DFT results

* WMoGe₂As₂ (space group Cm), temperature: 300: HSE06 lattice thermal conductivity in its best direction at 300 K by the Boltzmann equation in HSE06 21.78 W/(m K), mean lattice thermal conductivity with one isotope of each element at 300 K by the Boltzmann equation in HSE06 21.99 W/(m K), share of the heat-carrying phonons' scattering that is by four-phonon collisions at 300 K by the Boltzmann equation in HSE06 2.4 %, free path beyond which half of the heat is carried at 300 K by the Boltzmann equation in HSE06 83.2 nm, lattice thermal conductivity along a at 300 K by the Boltzmann equation in HSE06 21.20 W/(m K), lattice thermal conductivity along b at 300 K by the Boltzmann equation in HSE06 21.78 W/(m K)
* Bi₃Fe₅O₁₂ (space group R3c): r2SCAN+U formation energy -1.50 eV/atom
* BPH₄ (space group Amm2), (021) face: r2SCAN+rVV10 surface energy 0.21 J/m2
* ordered Mg₀.₂₅Cd₀.₇₅Sb₂ (space group C222), temperature: 300: r2SCAN+rVV10 lattice thermal conductivity in its best direction at 300 K by the Boltzmann equation in r2SCAN 1.91 W/(m K), mean lattice thermal conductivity with one isotope of each element at 300 K by the Boltzmann equation in r2SCAN 1.47 W/(m K), share of the heat-carrying phonons' scattering that is by four-phonon collisions at 300 K by the Boltzmann equation in r2SCAN 13.2 %, free path beyond which half of the heat is carried at 300 K by the Boltzmann equation in r2SCAN 56.3 nm, lattice thermal conductivity along a at 300 K by the Boltzmann equation in r2SCAN 1.14 W/(m K), lattice thermal conductivity along b at 300 K by the Boltzmann equation in r2SCAN 1.33 W/(m K)
* KTi₂SbO₆ (space group P-3): r2SCAN volume 15.2 Å³/atom
* K₂Ge₂O₃ (space group I2₁3): HSE06 theoretical least direct gap 2.46 eV, theoretical band gap with spin-orbit coupling 2.38 eV
* InS (space group Pbca): r2SCAN shear modulus 18 GPa, Young's modulus 42 GPa
* Mn2Co4AlSn (space group R-3m), (11-26) surface: r2SCAN work function 4.14 eV
* Mg₂IrTcO₆ (space group P2₁/c), temperature: 300: r2SCAN (remark: without scattering by electrons or spins; metallic, and in good metals electrons carry most of the heat; the lattice part leaves out scattering by electrons, so may be too high) lattice thermal conductivity in its best direction at 300 K by the Boltzmann equation in r2SCAN 4.47 W/(m K), mean lattice thermal conductivity with one isotope of each element at 300 K by the Boltzmann equation in r2SCAN 3.88 W/(m K), lattice thermal conductivity along a at 300 K by the Boltzmann equation in r2SCAN 3.00 W/(m K), lattice thermal conductivity along b at 300 K by the Boltzmann equation in r2SCAN 4.14 W/(m K), lattice thermal conductivity along c at 300 K by the Boltzmann equation in r2SCAN 4.08 W/(m K)
* KCa₃N₁₂ (space group P6/mmm): PBEsol spin polarisation of the current, negative for the minority spin 0.00 %
* Pd₂AgAu₂ (space group Cmmm), spin-orbit: if heavy: the bands' velocities (r2SCAN, with PBEsol's spin-orbit correction) plasma energy in r2SCAN 4.92 eV
* GaV₃O₉ (space group C2/c): r2SCAN static dielectric constant 9.7
* CaMgO₂ (space group R-3m): r2SCAN shear modulus 90 GPa, Young's modulus 221 GPa
* Na₂InAlGe₄ (space group Cc), temperature: 900, bands: hse06, carriers: electrons, doping: 19: strained cells' levels (r2SCAN, without spin-orbit coupling) electrons' deformation potential 1.1 eV
* Ru2TaIn (space group Fm-3m), temperature: 300: r2SCAN+rVV10 share of the heat-carrying phonons' scattering that is by four-phonon collisions at 300 K by the Boltzmann equation in r2SCAN 5.7 %, free path beyond which half of the heat is carried at 300 K by the Boltzmann equation in r2SCAN 45.3 nm
* Cs₂GeCl₂F₂ (space group Fmm2), (100) face: r2SCAN+rVV10 surface energy 0.17 J/m2
* CuTa₂O₆ (space group P2₁/c): r2SCAN+U density 8.55 g/cm³
* Rb₂NaCaBiSe (space group P4/nmm): r2SCAN+rVV10 formation energy -1.07 eV/atom
* PtGe₂ (space group Pnnm): r2SCAN volume 17.7 Å³/atom [experiment: volume = 17.39 Å³/atom (diffraction)]
* NaNi4O5 (space group C2/m): r2SCAN magnetic moment 0.00 μB/atom
* CaAl₂C₂ (space group P-3m1), temperature: 300: r2SCAN lattice thermal conductivity along c at 300 K by the Boltzmann equation in r2SCAN 19.19 W/(m K)
* C40 CrSi2 (space group P6222): r2SCAN formation energy -0.25 eV/atom [experiment: formation enthalpy = -80 kJ/mol (298 K)]
* K₄ZnSeS₂ (space group P-1), (010) face: r2SCAN ionization potential 3.02 eV
* HgZn2Se3 (space group Imm2): r2SCAN+rVV10 magnetic moment 0.00 μB/atom
* CrB-type ScSi (space group Cmcm): r2SCAN ratio of the second-greatest to the greatest of the three principal plasma energies 0.50, share of sunlight that a flat surface absorbs 50 %, transmittance of daylight through a film 10 nm thick 32 %, plasmonic quality −ε1/ε2 at 633 nm 0.00, reflectance at 633 nm 41 %, contrast of the reflectance between polarisations at 633 nm 7 points
* K₁₄Cu₃₀Au₁₅ (space group P4/mmm), wavelength: 633, thickness: 10: r2SCAN contrast of the reflectance between polarisations at 633 nm 1 points, redness a* less yellowness b* 7.0
* K₂ZnAlAs₂Cl (space group I-4m2): r2SCANh formation energy -1.07 eV/atom
* MoTeSe (space group P6₃mc), (0001) face: r2SCAN+rVV10 surface energy 0.22 J/m2
* Fe₆GeTe₄Se₄ (space group C222): r2SCAN formation energy -0.25 eV/atom
* La₂YSi₆N₁₁ (space group P4bm): r2SCAN bulk modulus 156 GPa
* GaMoO₃ (space group P6₃/mmc): r2SCAN+U bulk modulus 211 GPa
* ordered K₀.₇₅Li₀.₂₅Si (space group Pnma), temperature: 300: Boltzmann equation in PET-MAD, on a structure that the potential relaxed and DFT didn't share of the lattice thermal conductivity that is tunnelling between modes at 300 K by the Boltzmann equation in a learned potential 34.00 %, share of the heat-carrying phonons' scattering that is by four-phonon collisions at 300 K by the Boltzmann equation in a learned potential 11.0 %, free path beyond which half of the heat is carried at 300 K by the Boltzmann equation in a learned potential 6.3 nm, lattice thermal conductivity along a at 300 K by the Boltzmann equation in a learned potential 0.63 W/(m K), lattice thermal conductivity along b at 300 K by the Boltzmann equation in a learned potential 0.69 W/(m K), lattice thermal conductivity along c at 300 K by the Boltzmann equation in a learned potential 0.48 W/(m K)